Task: estimate the DFT-LDA result for SiGe in Imm2.
Answer: bulk elastic modulus 85 GPa

Q: What does GGA-PBEsol give for hcp aluminum in P6_3/mmc?
A: The bulk elastic modulus is 79 GPa.
Experiment gives Al (Fm-3m) a bulk modulus of 70 GPa (approximate).

Task: estimate the GGA-PBE result for Al3Ir in Pmm2.
Answer: bulk elastic modulus 146 GPa

Q: What does GGA-PBE give for LiAsSe2 in R-3m?
A: The bulk elastic modulus is 44 GPa.

Task: estimate the Stillinger-Weber (force field) result for wurtzite zinc(II) selenide.
Answer: bulk elastic modulus 63 GPa
Experiment gives ZnSe (zincblende, F-43m) a bulk modulus of 62.4 GPa.

Q: What does GFN1-xTB (tight binding) give for α-tin in Fd-3m (P = 3 GPa)?
A: The bulk elastic modulus is 71 GPa.
Measurements on Sn (diamond cubic (alpha), Fd-3m) at ambient pressure find a bulk modulus of 43 GPa.

Q: What does r²SCAN give for wurtzite AlP in P63mc?
A: The bulk elastic modulus is 91 GPa.
In experiments on AlP (F-43m), the bulk modulus is 95 GPa.

Task: estimate the MACE-MPA-0 (machine-learned potential) result for GeTiO3 in Pm-3m.
Answer: bulk elastic modulus 157 GPa

Task: estimate the PET-OMat-S (machine-learned potential) result for Cd5SSe4 in R3m.
Answer: bulk elastic modulus 46 GPa

Task: estimate the PBE+D3(BJ) result for AlB5As6 in P-6m2.
Answer: bulk elastic modulus 58 GPa

Task: estimate the PET-OMat-S (machine-learned potential) result for PdCo2Si6 in P-3m1.
Answer: bulk elastic modulus 140 GPa

Task: estimate the PET-OMat-S (machine-learned potential) result for WMoV2O8 in Cmmm (remark: doubtful: it relaxed to a cell whose proportions differ from the given one's by over 8%).
Answer: bulk elastic modulus 196 GPa

Task: estimate the rigid-ion Morse (force field) result for MgAl2O4 in R3m.
Answer: bulk elastic modulus 214 GPa
As measured, MgAl2O4 (spinel, Fd-3m) has a bulk modulus of 195 GPa (298 K).

Q: What does MACE-MPA-0 (machine-learned potential) give for PbHfSr2O6 in P4/m?
A: The bulk elastic modulus is 133 GPa.

Task: estimate the SevenNet-0 (machine-learned potential) result for SnInMg6 in P4/mmm.
Answer: bulk elastic modulus 38 GPa

Task: estimate the GGA-PBE result for MgZn2O3 in P3m1.
Answer: bulk elastic modulus 124 GPa

Q: What does SevenNet-l3i5 (machine-learned potential) give for Ti2Ta5C6Si in R3m?
A: The bulk elastic modulus is 242 GPa.

Task: estimate the MACE-MPA-0 (machine-learned potential) result for AlAuY in F-43m.
Answer: bulk elastic modulus 64 GPa

Task: estimate the MACE-MPA-0 (machine-learned potential) result for Ni4PdMn3 in Cmmm.
Answer: bulk elastic modulus 142 GPa

Q: What does GGA-PBEsol give for Pt in Fm-3m?
A: The bulk elastic modulus is 293 GPa.
Measurements on Pt (Fm-3m) find a bulk modulus of 282.7 GPa (fcc, 300 K).

Task: estimate the r²SCAN result for Cd2HfO4 in Pbam.
Answer: bulk elastic modulus 140 GPa

Q: What does GGA-PBEsol give for AlN (aluminum nitride) in Fm-3m?
A: The bulk elastic modulus is 263 GPa.
In the lab, it shows a bulk modulus of 295 GPa (powder, diamond anvil cell equation of state).

Task: estimate the WC result for CdSe in Fm-3m.
Answer: bulk elastic modulus 79 GPa
Experiment gives it a bulk modulus of 74 GPa (6-coordinate, high-pressure phase).

Q: What does GGA-PBEsol give for Hg6SSe5 in P3m1 (on the lattice of Cd6SSe5)?
A: The bulk elastic modulus is 59 GPa.